Simulation summary

DD-RSH-CAM gives trigonal AgAlS2 (silver aluminium sulfide) (space group P3m1) a theoretical VBM–CBM gap of 3.0 eV. As measured, AgAlS2 (I-42d) has a band gap of 3.13 eV (single crystal, room-temperature gap).
GGA-PBEsol predicts that B2 AgSc (space group Pm-3m) (+0.5% biaxial strain in the (001) plane) has a theoretical VBM–CBM gap of 0.0 eV.
rMS-RPBEl gives URe2 (space group P63/mmc) (+2% uniaxial strain along [0001]) a theoretical VBM–CBM gap of 0.0 eV.
GGA-PBEsol predicts that orthorhombic AgCNS ((001) plane strained biaxially by +3%, remaining dimensions unchanged) has a theoretical VBM–CBM gap of 2.1 eV. Measurements on AgCNS (C2/c) find a band gap of 3.4 eV (powder, nanostructure, diffuse reflectance).
HSE gives Ge2Sn3C3 (space group Pm) (-0.75% uniaxial strain along [100]) a theoretical VBM–CBM gap of 0.0 eV.
r²SCAN predicts that monoclinic Sc6O3N2 (space group C2/m) has a theoretical VBM–CBM gap of 0.0 eV.
HSE predicts that trigonal ordered CdSe0.5Te0.5 (space group P3m1) (+2% (11-20) biaxial strain) has a theoretical VBM–CBM gap of 0.8 eV.
TPSS predicts that monoclinic SnGe5SeTe5 (space group Cm) has a theoretical VBM–CBM gap of 0.5 eV.
PBE0-1/3 gives tetragonal ZrBa2S2Te2 (space group I4/mmm) (uniaxial strain ε = -3% along [001]) a theoretical VBM–CBM gap of 1.7 eV.
HSE12s predicts that FeCoPd4Cu10 (space group C2/m) has a theoretical VBM–CBM gap of 0.0 eV.
GGA-PBEsol gives Sr2AgHgBi2 (space group P3m1) (-0.75% biaxial strain in the (0001) plane) a theoretical VBM–CBM gap of 0.0 eV.
B3PW91 gives In4Ga2Se5S (space group P3m1) (-1.2% uniaxial strain along [1-100]) a theoretical VBM–CBM gap of 1.6 eV.
HSEsol predicts that tetragonal TiRh intermetallic (space group P4/mmm) (-1% (001) biaxial strain) has a theoretical VBM–CBM gap of 0.0 eV. Measurements on unstrained TiRh (phase not stated) find a band gap of 0 eV (a metal, no gap).
HSE gives cubic Ir2HgGa intermetallic (space group Fm-3m) a theoretical VBM–CBM gap of 0.0 eV.
rVV10 gives C10H8ClN3 (space group P-1) a theoretical VBM–CBM gap of 2.4 eV.
HSE predicts that CrRuBr6 (space group C2/m) has a theoretical VBM–CBM gap of 0.0 eV.